We ran PBEsol+D3(BJ) on C₂₂H₂₄S₂ (space group #2) (remark: doubtful) and found that its harmonic average of the effective mass of holes over crystal directions is 4.393 m_e.
We ran QSGW on ferroelectric LiTaO₃ (space group #161) and found that its calculated energy band gap is 6.55 eV. When it is measured, the optical gap is 4.7 eV (near-stoichiometric ferroelectric LiTaO3, UV-visible-NIR absorption).